Calculated properties

Crystal & Symmetry & System & lab value & Functional & Result \\
\hline
Ag$_2$SiF$_6$ & Fm$\bar{3}$m & - & - & PBEsol & ρ 5.348 g/cm^3; average distance from each atom to its closest neighbor 1.930 Å; lattice parameter along the a axis 7.631 Å; mean distance between the silver site and the 12 closest atoms 2.705 Å \\
InGa$_3$Se$_2$S$_2$ & P3m1 & +3% [1$\bar{1}$00] uniaxial strain & - & MACE-MPA-0+D3(BJ) (machine-learned potential) & strain energy per atom 5.072 meV/atom; uniaxial stress (tension positive) 2.187 GPa \\
SiGe & P6$_3$mc & -3% equibiaxial strain in (0001) & - & Tersoff (force field) & frequency of the lowest Γ-point optical mode (negative values denote imaginary frequencies) 77.42 cm^-1 \\
CdMg4O5 & I-4m2 & +1.6% biaxial strain in the (001) plane & - & r2SCAN+rVV10 & calculated band gap E$_g$ 2.35 eV \\
TaNb$_2$C$_3$ & P$\bar{3}$m1 & - & - & PBE & calculated band gap E$_g$ 0.00 eV \\
Li2MgMn3O8 & R-3m & -2.4% uniaxial strain along [0001] & unstrained Li2MgMn3O8 (cation-ordered cubic spinel, P4332): ordered moment = 3 μB (powder, for Mn, 1.8 K, SQUID magnetisation isotherm up to 7 T) & PBEsol & maximum local spin moment 2.767 μB; strain energy per atom 3.416 meV/atom; uniaxial stress (tension positive) -4.384 GPa \\
LiSbO$_3$ & R$\bar{3}$ & - & - & HSE06@PBE & calculated band gap E$_g$ 4.87 eV \\
Li$_2$MgMnF$_7$ & Ima2 & - & - & PBE+U & average volume per atom 12.3 Å³/atom \\
AlBN2 & P-62m & - & - & rev-vdW-DF2 & average volume per atom 11.1 Å³/atom \\
Mo$_2$SbS$_2$ & P2$_1$/m & - & volume = 18.68 Å³/atom (diffraction) & PBE & average volume per atom 19.3 Å³/atom \\
Zn$_2$SeTe & R3m & - & - & LDA & average volume per atom 25.0 Å³/atom \\
CdSn$_2$As$_2$ & R$\bar{3}$m & - & - & r2SCAN & N(E) within ~0.2 eV of E$_F$ 0.259 states/eV per atom \\